DFT results

Formula; Symmetry; System; Theory; Remark; Result; observed
CMoNTa; P3m1; point defect O_N (next to 6 Mo), 12.5% O substitution; DFT-PBE; -; "unit-cell edge length a 2.951 Å; lattice parameter c 11.52 Å; ⟨d⟩ from the doped site to its 6 NNs 2.292 Å; per-atom volume change ΔV/V0 0.505 %"; -
WMoO6; P4mm; F substituting for O (next to 1 Mo), 1 in 24; DFT-PBEsol; -; "theoretical largest energy gap near the Fermi level 0.222 eV; theoretical occupied-unoccupied gap 0.000 eV"; -
SiC2; P-3m1; (11-20) surface, 4.4 Å film; HSE06@PBE; doubtful: the step to a band edge, which was taken from another method's bands, may not hold here; IP 5.24 eV; -
α-AlF4Rb; P4/mbm; -; PET-MAD-S 1.6 (machine-learned potential); -; cell volume per atom 13.7 Å3/atom; volume 13.75 Å³/atom (diffraction)
CdMgTe2; P3m1; (11-20) surface, 9.3 Å film; DFT-r2SCAN; -; electron affinity χ 3.50 eV; -
KNaH2; -; (110) film, about 10 Å thick ({100} on the underlying cubic axes), with Tl for the outermost K; LAK; -; IP 3.55 eV; -
AuCuSn2; Imm2; -; DFT-PBE; -; "unit-cell edge length a 4.341 Å; unit-cell edge length b 10.69 Å; lattice parameter c 7.452 Å; ρ 9.561 g/cm3; average nearest-neighbor distance ⟨dNN⟩ 2.689 Å; smallest interatomic separation 2.517 Å"; -
ordered Al0.75Ga0.25As; P-43m; -; MS2; -; cell volume per atom 23.0 Å3/atom; -
AlLa2LuO6; Pm; -; DFT-HSE06; -; theoretical band gap Eg 5.21 eV; -
LiNbO3; -; (0001) thin film, roughly 9 Å in thickness, outermost Li sites occupied by Na; HSE06@PBE; -; theoretical Eg^dir 5.692 eV; -
C2SiW; R3m; (11-20) surface plane, 7.8 Å thick film; DFT-PBEsol; doubtful: it includes the strain energy of another functional's geometry; γ_surf 2.27 J/m^2; -
H4K2Pt; I4/mmm; (100) surface plane, 14.2 Å thick film; DFT (LDA); -; electron affinity χ 2.68 eV; -